DFT results

We ran PBEsol on MgZnTe2 [P-4m2] (4 + 4 superlattice) and found that its V/N is 30.5 Å³/atom.
We ran PBEsol on Al2BP3 [Imm2] (+2.25% biaxial strain in the (001) plane) and found that its V/N is 17.6 Å³/atom.
Experiment gives GeS2 (I-42d) at ambient pressure a volume of 22.88 Å³/atom (diffraction). When germanium disulfide [I-42d] (at 4 GPa) is calculated with LDA, the V/N is 19.5 Å³/atom.
We ran BEEF-vdW on LaAlSeS [Pm] and found that its V/N is 24.3 Å³/atom.
Measurements on unstrained CdS (F-43m) find a volume of 24.81 Å³/atom (diffraction). We ran vdW-DF2 on cubic cadmium sulphide [F-43m] (-0.75% uniaxial strain along [111]) and found that its V/N is 27.9 Å³/atom.
As measured, Hf3N4 (I-43d) has a volume of 10.75 Å³/atom (diffraction). When Hf3N4 [C2/m] is calculated with PBEsol, the V/N is 12.9 Å³/atom.
We ran HSE06 on BaGa3Sn [I4mm] and found that its V/N is 25.1 Å³/atom.
We ran PBEsol+D3(BJ)+SOC on In2Al2PAs3 [Pmm2] and found that its V/N is 23.9 Å³/atom.
We ran r2SCAN+rVV10 on FePSe [Pmn21] and found that its V/N is 14.7 Å³/atom.
We ran optPBE-vdW on CsIn2 [Imma] and found that its V/N is 38.7 Å³/atom.
When H4NiO2Br2 [C2/m] is calculated with HSE06, the V/N is 15.2 Å³/atom.
We ran r2SCAN on BaAu2BAs [I4mm] and found that its V/N is 23.8 Å³/atom.
When CaCu2Sn2 [C2/m] (-1.5% uniaxial strain along [001]) is calculated with LDA, the V/N is 20.0 Å³/atom.
We ran r2SCAN+SOC on Cs2PdClBr3 [Amm2] and found that its V/N is 41.4 Å³/atom.
We ran rVV10 on MgZnAsI [R-3m] and found that its V/N is 25.3 Å³/atom.
We ran OFR2 on NbNiSn [F-43m] and found that its V/N is 17.5 Å³/atom.